Calculated properties

1. NaAgO (F-43m): DFT (LDA) mean atomic volume 14 Å³/atom; vs expt.: NaAgO (I-4m2): volume 17.37 Å³/atom (diffraction)
2. La-Ni-Li compound LaNiLi (P-62m): DFT (PBEsol) density of states N(E) averaged over approximately E_F ± 0.2 eV 0.619 states/eV per atom
3. vacancy-ordered double perovskite Cs2TiCl6: DFT (PBE) min. optical phonon freq. at Γ (imag. as negative) 43.42 cm^-1
4. hafnium silicide (HfSi) (Cmcm): DFT (PBE) density of states N(E) averaged over approximately E_F ± 0.4 eV 0.499 states/eV per atom, energy per atom referenced to the Pnma structure 362.0 meV atom⁻¹
5. Cu2SeSO8 (Amm2), (001) plane strained biaxially by -1%: DFT (PBEsol) d_max from Se to its first coordination shell 1.694 Å, lattice strain Δd/d_0 of the (001) planes 0.846 %
6. In-Ga compound In5Ga3 (C2/m): SevenNet-0 (machine-learned potential) (remark: doubtful) min. optical phonon freq. at Γ (imag. as negative) -58.26 cm^-1
7. Co-Al compound CoAl7 (P2/m), (001) plane strained biaxially by +3%: EAM (force field) elastic strain energy 13.23 meV atom⁻¹, mean in-plane stress (negative in compression) 3.976 GPa
8. barium aluminum titanium oxide (BaAl2TiO6) (P4/mmm): DFT (r2SCAN) mean atomic volume 10 Å³/atom
9. cadmium mercury selenide (CdHgSe2) (P3m1): DFT (PBEsol) density 6.822 g cm⁻³, mean nearest-neighbor separation 2.647 Å, a 4.329 Å, c-axis lattice parameter 7.062 Å, average of the 4 shortest interatomic distances from the Se site 2.650 Å
10. B1 AlN: rSCAN Poisson's ratio from the Hill-averaged bulk and shear moduli 0.165, longitudinal acoustic velocity (polycrystalline average) 12.05 km/s, shear sound speed (polycrystalline) 7.632 km/s, Θ_D (elastic) 1238 K; vs expt.: AlN (P63mc): Poisson's ratio 0.25 (ceramic, 298 K), longitudinal speed of sound 10.72 km/s (ceramic, hot pressed, 1% porosity), transverse speed of sound 6360 m/s; AlN (wurtzite, P63mc): Debye temperature 950 K (0 K, calorimetric)
11. AuInS2 (P3m1): MACE-MPA-0 (machine-learned potential) formation energy per atom -0.2 eV per atom
12. gallium scandium oxide (GaScO3) (R3c): DFT (LDA) formation energy per atom -3.0 eV per atom
13. HgMgSeTe (Pmm2): DFT (PBE) (remark: without LO-TO splitting) highest phonon wavenumber at q = 0 (without LO–TO splitting) 257 cm^-1
14. orthorhombic BeSiN2, P = 2.5 GPa: DFT (PBE) a 4.983 Å, unit cell dimension b 5.753 Å, c-axis lattice parameter 4.684 Å, density 3.221 g cm⁻³, mean nearest-neighbor separation 1.749 Å, average of the 4 shortest interatomic distances from the Be site 1.770 Å; vs expt.: BeSiN2 (Pna21): a = 2.869, c = 4.668 Å (mean value; basic cell, superstructure ignored, on the paper's own axes); BeSiN2 (Pna21) at ambient pressure: density 3.24 g/cm³ (298 K, X-ray)
15. calcium copper nickel oxide (Ca2CuNiO6) (P4/mmm): DFT (PBE) density of states N(E) averaged over approximately E_F ± 0.2 eV 0.891 states/eV per atom, spin polarisation near the Fermi level -47.78 %
16. potassium aluminum titanium oxide (KAlTi2O6) (Amm2), constrained to the KAlZr2O6 lattice: DFT (r2SCAN) electron band mass 2.10 m_0
17. cadmium zinc oxide (CdZn4O5) (R3m): DFT (PBE) formation energy per atom -1.3 eV per atom
18. C (Fd-3m), -1.5% biaxial strain in the (001) plane: DFT (r2SCAN) (remark: without LO-TO splitting) highest phonon wavenumber at q = 0 (without LO–TO splitting) 1363 cm^-1; vs expt.: unstrained C (diamond, Fd-3m): highest zone-centre phonon 1332 cm⁻¹ (single crystal, Raman)
19. Ru-Fe-Co compound RuFe2Co (P4/mmm): SevenNet-0 (machine-learned potential) (remark: doubtful: it relaxed to a cell whose proportions differ from the given one's by over 8%; without LO-TO splitting) highest phonon wavenumber at q = 0 (without LO–TO splitting) 272 cm^-1
20. Hg2SeTe (R-3m), P = 1 GPa: DFT (PBE) a 4.192 Å, c-axis lattice parameter 20.69 Å, density 9.616 g cm⁻³, mean nearest-neighbor separation 2.944 Å, minimum first-shell coordination distance d_min of Se 2.915 Å, d_max from Se to its first coordination shell 2.915 Å
21. cadmium zinc oxide (CdZnO2) (P3m1): PET-OMat-S+D3(BJ) (machine-learned potential) min. optical phonon freq. at Γ (imag. as negative) 66.99 cm^-1
22. PtV (P4/mmm): MACE-MPA-0 (machine-learned potential) mean atomic volume 14 Å³/atom; vs expt.: volume 14.08 Å³/atom (diffraction)
23. lithium gold oxide (LiAuO) (I4/mmm): PBE+D3 mean atomic volume 13 Å³/atom
24. tetragonal SiS2 (I-42d): PBE+D3(BJ) formation energy per atom -0.7 eV per atom; vs expt.: SiS2 (Ibam): formation enthalpy -250.6 kJ/mol (298 K)
25. zinc blende AlP (F-43m), under uniaxial strain of +3.6% in the [110] direction: PET-OMat-S+D3(BJ) (machine-learned potential) mean atomic volume 21 Å³/atom
26. zirconium scandium nitride (ZrSc5N6) (C2/m): DFT (PBEsol) density of states N(E) averaged over approximately E_F ± 0.4 eV 0.126 states/eV per atom
27. vanadium osmium phosphide (V2OsP2) (Pnnm): DFT (PBE) mean atomic volume 13 Å³/atom
28. Pt-In-Bi compound Pt2InBi (Pmn21): rev-vdW-DF2 formation energy per atom -0.2 eV per atom
29. Ga2AlAs2Sb (Cm), shear strain of +0.75% between the [001] and [010] directions: DFT (PBE) (remark: doubtful: the gap is so narrow that the bands may be crossed or inverted) calculated direct band gap 0.116 eV
30. orthorhombic ZnSiN2 (Pna21), -2% uniaxial strain along [001]: DFT (LDA) orientationally averaged effective hole mass (harmonic average) 1.095 m_0, elastic strain energy 5.527 meV atom⁻¹, applied uniaxial stress (σ > 0 for tension) -8.318 GPa
31. SnLa2TiO6 (R-3): SevenNet-l3i5 (machine-learned potential) B_0 91 GPa
32. Hf2CS2 (I4/mmm): DFT (PBE) (remark: doubtful) density of states N(E) averaged over approximately E_F ± 0.2 eV 0.076 states/eV per atom